Computed values

* hexagonal InAlO₃ (P6₃/mmc), (0001) plane strained biaxially by -0.5%: DFT-PBEsol lowest q = 0 optical phonon frequency ν_opt (minus sign if imaginary) 90.82 cm^-1, average electronic part of the relative permittivity 3.940, n_avg (long-wavelength limit, mean over directions) 1.985, extraordinary minus ordinary refractive index -0.051
* monoclinic Cd₆TeS₃Se₂ (Cm), (001) plane strained biaxially by -1%: MACE-MPA-0 (machine-learned potential) strain energy 1.012 meV atom⁻¹, direction-averaged in-plane stress σip (positive for tension) -0.557 GPa
* WSeTe, sheet, +4.5% biaxial strain in its plane: Stillinger-Weber (force field) strain energy 49.31 meV atom⁻¹, average in-plane stress (tensile positive) 4.752 N/m
* orthorhombic CdZnGe₄O₁₀ (Amm2), -2.4% equibiaxial strain in (001), other strain components zero: DFT-HSE06 calculated band gap 3.14 eV
* cubic SnZrO₃ (Pm3̄m): DFT-PBEsol V/N 14.1 Å3/atom
* 1T-PtSe₂ (P3̄m1): rev-vdW-DF2 V/N 21.1 Å3/atom; vs experiment: volume 20.18 Å³/atom (diffraction)
* rhombohedral InPbS (R3̄m), under 3 GPa: rev-vdW-DF2 volume change -7.757 %
* orthorhombic SnSiO₄ (Cmmm), -1% [001] uniaxial strain: DFT-PBEsol calculated direct band gap 2.189 eV
* orthorhombic Nb₃WO₈ (Cmmm), under 9 GPa: optB88-vdW mean density of states in a window of roughly ±0.4 eV centred on EF 0.439 states/eV per atom
* orthorhombic RuAsSb (Pmn2₁): DFT-PBEsol ΔEf -0.32 eV atom⁻¹
* B20 NiSi (P213): vdW-DF-C09 ΔEf -0.46 eV atom⁻¹; vs experiment: NiSi (Pnma): formation enthalpy -20.6 kcal/mol, or -0.447 eV/atom (298 K)
* tetragonal SrCrSi₂ (I4/mmm), under 4 GPa: LAK calculated band gap 0.00 eV
* Sn2SSe (R-3m), R-3m order with 25% unlike pairs: PET-OMAD-S (machine-learned potential) energy relative to the R3̄m ordering with 12% unlike pairs 0.176 meV atom⁻¹
* tetragonal Pb₂SrZr₃O₉ (P4/mmm): SevenNet-l3i5 (machine-learned potential) ΔEf -2.65 eV atom⁻¹
* tetragonal MnCo₇ (P4/mmm), +2% equibiaxial strain in (110), other strain components zero: DFT-PBE mean density of states in a window of roughly ±0.2 eV centred on EF 1.291 states/eV per atom, spin polarisation in the vicinity of the Fermi level -73.47 %, max. atomic spin moment ms 3.122 μB, strain energy 11.72 meV atom⁻¹, direction-averaged in-plane stress σip (positive for tension) 7.950 GPa
* tetragonal PbSrHfSnO₆ (P4/mmm): HSE06@PBE calculated band gap 3.77 eV
* trigonal InAl₅N₆ (P3m1), (0001) plane strained biaxially by -2.4%: HSE06@PBE calculated direct band gap 2.533 eV
* monoclinic BaTiO₂S (Pm), -2.4% [010] uniaxial strain: DFT-PBE a 4.977 Å, b 3.695 Å, lattice parameter c 5.033 Å, mass density 4.471 g/cm³, average nearest-neighbor distance 2.107 Å, shortest O–neighbor distance in the first coordination shell 1.744 Å
* tetragonal Sr₂HfSnO₆ (I4/m): SevenNet-l3i5 (machine-learned potential) (remark: without LO-TO splitting) highest-frequency Γ mode without LO–TO splitting 775 cm^-1
* monoclinic TiWO₅ (Cc): HSEsol calculated direct band gap 3.344 eV
* hexagonal GeSnC₂ (P6̄m2): DFT (LDA) ΔEf 1.32 eV atom⁻¹
* tetragonal RuFeAl₂ (P4/mmm), under 2 GPa: optB86b-vdW calculated band gap 0.00 eV
* trigonal Ga₂AlP₂Sb (P3m1): SevenNet-0 (machine-learned potential) lowest q = 0 optical phonon frequency ν_opt (minus sign if imaginary) 53.05 cm^-1
* Al2NP (R3m), -1.5% biaxial strain in the (0001) plane: revPBE (remark: without LO-TO splitting) highest-frequency Γ mode without LO–TO splitting 622 cm^-1
* monoclinic SnGeSb₄Te₈ (Cm), (001) plane strained biaxially by +1.2%: PET-OMat-S+D3(BJ) (machine-learned potential) strain energy 2.491 meV atom⁻¹, direction-averaged in-plane stress σip (positive for tension) 0.978 GPa
* Nb3VO8 (Cmmm): LDA+U (remark: not the ground state) magnetic moment 0.26 μ_B/atom
* monoclinic Hf₂SnGeO₈ (Cm): PBEsol+U (remark: doubtful) hole effective mass (harmonic mean over directions) 5.001 m₀
* Cd3Zn3S4Se2 (P3m1), -3% biaxial strain in the (0001) plane: Stillinger-Weber (force field) strain energy 18.47 meV atom⁻¹, direction-averaged in-plane stress σip (positive for tension) -4.327 GPa
* tetragonal CdZnO₂ (P4/mmm): rev-vdW-DF2 mean density of states in a window of roughly ±0.2 eV centred on EF 0.078 states/eV per atom
* PbCd2ZnSe4 (P3m1), at 4.5 GPa: DFT-PBE volume change -8.949 %
* monoclinic In₈As₅Sb₃ (Pm): PET-OMat-S (machine-learned potential) V/N 32.2 Å3/atom
* trigonal Ag₂PbAsI (P3m1): DFT-PBEsol (remark: doubtful) static k value 34.1